Sc2SbTe [P4/mmm]
functional: HISS
remark: doubtful: it includes the strain energy of another functional's geometry
total energy with respect to the R-3m structure: 4.39 meV per atom

RuNiZnGa [F-43m]
functional: LAK
formation energy: -0.28 eV/atom

Mo4S2Se5Te [P3m1]
functional: rVV10
C44: 10.57 GPa
Poisson's ratio from the Hill-averaged bulk and shear moduli: 0.265

MnIn12 [Im-3]
functional: AM05
DOS within ~0.4 eV of EF: 0.502 states/eV per atom
degree of spin polarisation around EF: -15.88 %
maximum spin magnetic moment on a single atom: 3.493 μ_B

BiTeO [I4/mmm], keeping the BiSeO lattice
functional: SG4
DOS within ~0.2 eV of EF: 0.133 states/eV per atom

Mg6Al2N [Fm-3m], on the lattice of Mg6In2N
functional: HSEsol+SOC
DOS within ~0.2 eV of EF: 0.396 states/eV per atom

Mg3Cd2ZnSe6 [P3m1]
functional: DFT (r2SCAN)
softest optical mode frequency at q = 0 (negative if unstable): 25.13 cm⁻¹
directionally averaged lattice thermal conductivity κL at 300 K: 5.745 W/(m·K)
κL (⊥ c, 300 K): 6.853 W/(m·K)
direction-averaged lattice contribution to the thermal conductivity at 300 K with every element isotopically pure: 5.960 W/(m·K)

CaMg2As2 [P-3m1]
functional: DFT (LDA)
remark: doubtful: it includes the strain energy of another functional's geometry
formation energy: -0.97 eV/atom

CsIrTe2 [P63/mmc]
functional: DFT (r2SCAN)
softest optical mode frequency at q = 0 (negative if unstable): 25.12 cm⁻¹
average high-frequency dielectric constant: 10.73
n_avg (long-wavelength limit, mean over directions): 3.276

MgZnHgO3 [P2/m], +2% uniaxial strain along [001], other dimensions held
functional: DFT (PBEsol)
softest optical mode frequency at q = 0 (negative if unstable): 62.90 cm⁻¹

B2 MnPd [Pm-3m], biaxial ε∥ = -1%, (110) plane
functional: mBEEF
remark: not the ground state
magnetic moment per atom: 2.32 μB per atom

Pb4SSe2Te [R3m]
functional: hybrid DFT (HSE06)
a: 4.386 Å
length of lattice vector c: 42.99 Å
crystal density: 7.972 g/cc
average nearest-neighbor distance: 3.073 Å
minimum distance from S to its nearest neighbors: 3.015 Å
maximum distance from S to its first-shell neighbors: 3.016 Å

Ta2Se [P4/nmm]
functional: DFT (LDA)
DOS within ~0.2 eV of EF: 0.654 states/eV per atom

In4Al3P6As [Cm]
functional: DFT (PBEsol)
static dielectric constant κ: 12.6

YCo2Ge2 [I4/mmm], biaxial ε∥ = -3%, (001) plane
functional: WC
DOS within ~0.2 eV of EF: 0.469 states/eV per atom

CdPSe3 [R-3]
functional: DD-r2SCANH
calculated direct gap Eg,dir: 2.784 eV

Cs2AuCdI [P4/nmm], pressure: 4 GPa
functional: DFT (r2SCAN)
remark: doubtful
DOS within ~0.2 eV of EF: 0.192 states/eV per atom

In4Al2AsSb5 [P3m1]
functional: DFT (PBEsol)
formation energy: -0.09 eV/atom

Sr3CaBr8 [I4/mmm], -1.5% uniaxial deformation along [001]
functional: hybrid DFT (HSE06)
calculated direct gap Eg,dir: 5.128 eV
strain-induced change in total energy: 1.420 meV per atom
uniaxial stress (tension positive): -0.926 GPa

WSSe [R3m], +0.5% biaxial strain in the (0001) plane
functional: PBEsol on HSE06 bands+SOC
remark: doubtful
electron mobility averaged over all directions at 300 K: 461.9 cm²/(V s)
average electron mobility μe parallel to the strain plane at 300 K: 453.1 cm²/(V s)

Ni7Hg [Fm-3m]
functional: MACE-MPA-0 (machine-learned potential)
cell volume per atom: 12.1 Å3/atom

RbBrF2 [P63/mmc], +2.25% shear strain between [0001] and [1-100]
functional: vdW-DF3-opt2
strain-induced change in total energy: -0.089 meV per atom
shearing stress (τ): -0.048 GPa

Pt5Zn [P4/mmm]
functional: LAK
calculated energy band gap: 0.00 eV

Sc5SbBi4 [Immm]
functional: DFT (LDA)
formation energy: -0.88 eV/atom

Rb3AuI2 [I4/mmm]
functional: DFT (r2SCAN)
formation energy: -1.31 eV/atom

TiAgAu [I4mm]
functional: BEEF-vdW
softest optical mode frequency at q = 0 (negative if unstable): 125.0 cm⁻¹

B2 ruthenium aluminide [Pm-3m], -1.5% uniaxial deformation along [111]
functional: hybrid DFT (HSE06)
calculated energy band gap: 0.00 eV
experiment: unstrained RuAl (Pm-3m): band gap = 0 eV (metallic, no gap)

Si3C [Pmn21], biaxial ε∥ = -0.5%, (100) plane
functional: AM05
cell volume per atom: 14.5 Å3/atom

Mg4IrPtSi2 [P-6m2]
functional: rev-vdW-DF2
cell volume per atom: 16.8 Å3/atom

Cs2Li2ThO4 [C2/m]
functional: hybrid DFT (HSE06)
formation energy: -2.31 eV/atom

ZnIn2SnN4 [I-4]
functional: hybrid DFT (HSE06)
formation energy: 0.06 eV/atom

MgPb2S3 [Immm]
functional: AM05
remark: doubtful: it includes the strain energy of another functional's geometry
formation energy: -0.72 eV/atom